Compound, Space group, Case, Method, Calculated bandgap [eV], experimental value
Bi2SeS3, "Cm, No. 8", -, HSE06+D3, 1.74, -
CsRbSr2Sb2 (cesium rubidium strontium antimonide), "P4mm, No. 99", -, DD-RSH-CAM, 2.07, -
Fe6Ge2P, "P-62m, No. 189", "(10-10) slab, slab thickness = 10.9 Å", HSE06, 0.00, -
PdAuIn intermetallic, "R-3m, No. 166", "(11-20) slab, slab thickness = 8.8 Å", rev-vdW-DF2, 0.00, -
LiGaS2 (lithium gallium sulfide), "Cm, No. 8", -, vdW-DF3-opt1, 1.10, "LiGaS2 (orthorhombic Pna21): band gap 4.15 eV (single crystal, optical absorption)"
AuGeTe4, -, "(100) film, about 10 Å thick (on the ordered crystal's own axes)", HSE06, 0.00, -
FePdP (iron palladium phosphide), "P4/nmm, No. 129", "(1 0 0) slab, slab thickness = 7.2 Å", HSE06, 0.00, -
Mg3La2Pd2 intermetallic, "C2/m, No. 12", "(1 0 0) slab, slab thickness = 4.8 Å", HSE06, 0.00, -
Ca3Ni2Sn4 intermetallic, "C2/m, No. 12", "(0 1 0) slab, slab thickness = 6.8 Å", HSE06, 0.00, -
Ba8CuGa2 intermetallic, "C2/m, No. 12", "(0 0 1) slab, slab thickness = 15.0 Å", GGA-PBEsol, 0.00, -
Co3PtNi2 intermetallic, "P3m1, No. 156", "(11-20) slab, slab thickness = 5.1 Å", HSE06, 0.00, -
MgIrP (magnesium iridium phosphide), "Pnma, No. 62", -, r²SCAN+SOC, 0.00, -